mBJ run on alpha-ScHO2 finished: theoretical energy band gap = 5.75 eV
LDA run on HfTiSrBaO6 (space group I-4, tetragonal), biaxial ε_∥ = -1%, (110) plane finished: theoretical min. direct gap = 2.522 eV
PBE run on L12 Zn3Ti (space group Pm-3m, cubic), constrained to the VZn3 lattice finished: mean distance to the closest neighbouring atom = 2.704 Å, mean distance between the titanium site and the 12 closest atoms = 2.704 Å
PET-OMAD-S (machine-learned potential) run on HgSn2SeTe2 (space group P-3m1, trigonal) finished: ΔH_f = -0.27 eV atom⁻¹
MACE-MPA-0 (machine-learned potential) run on 3C-SiC, uniaxial [001] strain of -1.2% finished: strain energy per atom = 1.160 meV/atom, uniaxial stress (+ tensile, − compressive) = -2.907 GPa
SevenNet-l3i5 (machine-learned potential) run on Cd3MgO4 (space group Pm, monoclinic) finished: V/N = 15.8 Å³/atom
PBE run on GeCO4 (space group Cc, monoclinic) finished: m_e* = 0.84 m₀
PET-OMat-S (machine-learned potential) run on Ni3MnCs4F12 (space group R-3m, rhombohedral) (remark: without LO-TO splitting) finished: maximum zone-center phonon frequency (no LO-TO splitting) = 439 1/cm
MACE-MPA-0 (machine-learned potential) run on AlGaO3 (space group R3c, rhombohedral), uniaxial [0001] strain of +1.6% finished: strain energy per atom = 2.308 meV/atom, uniaxial stress (+ tensile, − compressive) = 4.979 GPa
HSEsol run on TiSrO3 (space group P4mm, tetragonal) finished: theoretical min. direct gap = 3.643 eV; vs experimental value: TiSrO3 (cubic perovskite): smallest direct gap 3.75 eV (298 K, Gamma-Gamma)
HSE06@PBE run on SnGeSi4O12 (space group C2, monoclinic), biaxial ε_∥ = -2.4%, (001) plane finished: theoretical energy band gap = 5.61 eV
PBE+U run on Gd2S2Se (space group Pnma) finished: theoretical E_g sampled on the k-grid (possibly larger than the full-zone gap, set to 0 when less than 0.1 eV) = 0.48 eV
PBEsol run on NbTa5 (space group P2/m, monoclinic) finished: bulk modulus B_0 = 203 GPa
PBE run on AlSr3As3 (space group Cmce, orthorhombic), -4.5% [100] uniaxial strain, lateral dimensions fixed finished: m_e* = 0.47 m₀
PBEsol run on YCd3 (space group Fm-3m), at 3 GPa (remark: without LO-TO splitting) finished: maximum zone-center phonon frequency (no LO-TO splitting) = 173 1/cm
HSE06@PBE run on Cd3S2Se (space group Cm, monoclinic), biaxial ε_∥ = -2.25%, (100) plane finished: theoretical energy band gap = 1.73 eV
PBE run on SnHfTe2Se2 (space group C2, monoclinic), uniaxial [100] strain of -1.5% finished: V/N = 37.9 Å³/atom
rVV10 run on In5SbSe2Te7 (space group P3m1, trigonal), constrained to the Bi5SbSe2Te7 lattice finished: DOS near E_F (about ±0.4 eV) = 0.453 states/eV per atom
GW (G0W0 from PBE) run on galena (PbS) (space group Fm-3m, cubic) finished: theoretical energy band gap = 0.60 eV; vs experimental value: band gap 0.41 eV (powder, diffuse reflectance)
PBE run on ZnCd3SSe3 (space group Pm, monoclinic) finished: theoretical energy band gap = 0.66 eV
LDA run on InTe, sheet finished: theoretical min. direct gap = 1.799 eV
PBE run on PbTi2C MAX phase, biaxial ε_∥ = -1.5%, (0001) plane finished: DOS near E_F (about ±0.2 eV) = 0.511 states/eV per atom
MACE-MPA-0 (machine-learned potential) run on PdFe2Ru (space group P4/mmm, tetragonal), under 4 GPa finished: V/N = 13.4 Å³/atom
TASK run on Ba2TiZrO6 (space group Fm-3m) finished: theoretical min. direct gap = 3.280 eV
r2SCAN+D3(BJ) run on Ga4SeS3 (space group P3m1, trigonal) finished: theoretical energy band gap = 1.79 eV
PBE run on MnLiK2F6 (space group Fm-3m, cubic) (remark: doubtful: it includes the strain energy of another functional's geometry) finished: ΔH_f = -2.89 eV atom⁻¹
GLLB-SC run on MgSnO2 (space group P4mm, tetragonal), under 4 GPa finished: theoretical energy band gap = 2.39 eV
r2SCAN+rVV10 run on anti-Ruddlesden-Popper Ca4Sb2O finished: theoretical energy band gap = 1.23 eV
vdW-DF-C09 run on Ag3Co (space group Cmmm, orthorhombic) finished: total magnetic moment per atom = 0.41 μB/atom
optB88-vdW run on ReWS4 (space group P-6m2, hexagonal) finished: DOS near E_F (about ±0.2 eV) = 0.560 states/eV per atom, spin polarization near E_F = 13.55 %, largest single-site spin moment (m_max) = 0.340 Bohr magnetons
PBE run on Ca4SnBi (space group P4mm) finished: V/N = 33.7 Å³/atom
PBE run on HgTe (space group P3221) (remark: without LO-TO splitting) finished: maximum zone-center phonon frequency (no LO-TO splitting) = 168 1/cm; vs experimental value: HgTe (zinc blende, F-43m): highest zone-centre phonon 116 cm⁻¹ (film, 1.5 K, resonant Raman scattering)